Computed values

Within GFN1-xTB (tight binding), Co2Ni6Si3Ge (P3m1) (at 5 GPa) is found to have a V/N of 11.3 Å³ per atom.
Within GFN1-xTB (tight binding), C3 Ge4 Si3 (R3m) (at 1.5 GPa) is found to have a V/N of 16.7 Å³ per atom.
In5 Sn1 (C2/m) (+1.5% biaxial strain in the (010) plane) was studied in PET-OMat-S (machine-learned potential), where its V/N equals 28.2 Å³ per atom.
Within GGA-PBEsol, In2 N4 Sc1 Y1 (Pmmm) is found to have a V/N of 12.7 Å³ per atom.
In experiments on MnCr2S4 (Fd-3m), the volume is 18.45 Å³/atom (diffraction). Within GGA-PBEsol, MnCr2S4 (C2/m) is found to have a V/N of 15.7 Å³ per atom.
Within GGA-PBEsol, Bi1 P6 (C2/m) is found to have a V/N of 18.4 Å³ per atom.
Y3Si6N11 (P4bm) (at 4.5 GPa) was studied in GFN1-xTB (tight binding), where its V/N equals 12.1 Å³ per atom.
Within PBE+D3(BJ), Al3B5N8 (P3m1) is found to have a V/N of 10.0 Å³ per atom.
When unstrained BaZnOS (Cmcm) is measured, the volume is 19.47 Å³/atom (240 K, diffraction). BaZnOS (Cmcm) (-3% uniaxial strain along [100]) was studied in r²SCAN, where its V/N equals 19.3 Å³ per atom.
Within Stillinger-Weber (force field), Cd5HgSe6 (Cm) (+1.2% uniaxial strain along [100]) is found to have a V/N of 27.9 Å³ per atom.
Fe3 Li2 O8 Te1 (P6$_3$mc) (+2.25% biaxial strain in the (0001) plane) was studied in MACE-MPA-0 (machine-learned potential), where its V/N equals 11.5 Å³ per atom.
Ta1 W1 (P2/m) (-0.5% uniaxial strain along [100]) was studied in GGA-PBEsol, where its V/N equals 16.5 Å³ per atom.
ordered PbS$_{0.75}$Se$_{0.25}$ (Pmmm) (-3.6% biaxial strain in the (001) plane) was studied in PET-OMat-S (machine-learned potential), where its V/N equals 26.6 Å³ per atom.
HfCrCN (R3m) was studied in GGA-PBE, where its V/N equals 10.7 Å³ per atom.
PdSnSb2 (R3m) was studied in PET-OMat-S (machine-learned potential), where its V/N equals 31.5 Å³ per atom.
Hg5 S3 Se1 Te1 (R3m) was studied in GGA-PBEsol, where its V/N equals 27.9 Å³ per atom.
Measurements on unstrained ZrP2 (Pnma) find a volume of 16.69 Å³/atom (diffraction). Within GGA-PBE, zirconium diphosphide (Pnma) (+1% uniaxial strain along [010]) is found to have a V/N of 16.9 Å³ per atom.
Within r²SCAN, Cd1 Hg1 Se1 Te1 (P3m1) (-1% uniaxial strain along [0001]) is found to have a V/N of 32.1 Å³ per atom.
Within GGA-PBEsol, Ga2 Se2 Te2 Zn1 (C2) is found to have a V/N of 26.7 Å³ per atom.
TaNbAsP (Cm) (-1.2% uniaxial strain along [010]) was studied in r²SCAN, where its V/N equals 16.6 Å³ per atom.
ordered Zr$_{0.25}$Ti$_{0.75}$Si (Pm) was studied in PET-OMAD-S (machine-learned potential), where its V/N equals 15.3 Å³ per atom.
In experiments on unstrained SrSnO3 (Pnma), the volume is 13.07 Å³/atom (diffraction). cubic SrSnO3 (Pm-3m) (-1% uniaxial strain along [111]) was studied in TPSS, where its V/N equals 13.6 Å³ per atom.
Within PBE+D3(BJ), Zr3VS8 (P2/m) is found to have a V/N of 20.3 Å³ per atom.
La4BiSb3 (Pm-3m) was studied in GGA-PBE, where its V/N equals 35.6 Å³ per atom.
Experimentally, HfSiO4 (I41/amd) at ambient pressure has a volume of 10.73 Å³/atom (diffraction). hafnium orthosilicate (P$\bar{4}$2$_1$m) (at 2.5 GPa) was studied in r²SCAN, where its V/N equals 9.9 Å³ per atom.
Within PET-MAD-S 1.6 (machine-learned potential), TaReMo2P4 (Pmm2) (-2% biaxial strain in the (001) plane) is found to have a V/N of 14.3 Å³ per atom.
When unstrained PdSb (P63/mmc) is measured, the volume is 20.10 Å³/atom (diffraction). Within GGA-PBE, sudburyite (palladium monoantimonide) (P6$_3$/mmc) (+3% biaxial strain in the (10-10) plane) is found to have a V/N of 21.5 Å³ per atom.
Fe$_2$W Laves phase was studied in GGA-PBEsol (remark: doubtful), where its V/N equals 11.9 Å³ per atom.
When LiMgPtSn (F-43m) is measured, the volume is 16.36 Å³/atom (diffraction). LiMgPtSn (F-43m) was studied in WC, where its V/N equals 16.6 Å³ per atom.
When unstrained GaBO3 (R-3c) is measured, the volume is 8.53 Å³/atom (100 K, diffraction). Within r²SCAN, calcite-type gallium orthoborate (+1.2% biaxial strain in the (0001) plane) is found to have a V/N of 8.7 Å³ per atom.
GeSiN2O (P21) (+3% biaxial strain in the (100) plane) was studied in SevenNet-0 (machine-learned potential), where its V/N equals 13.8 Å³ per atom.
In the lab, unstrained ZrO2 (P42/nmc) shows a volume of 11.13 Å³/atom (diffraction). ZrO2 (P42/nmc) (+0.8% uniaxial strain along [100]) was studied in rigid-ion Morse (force field), where its V/N equals 11.0 Å³ per atom.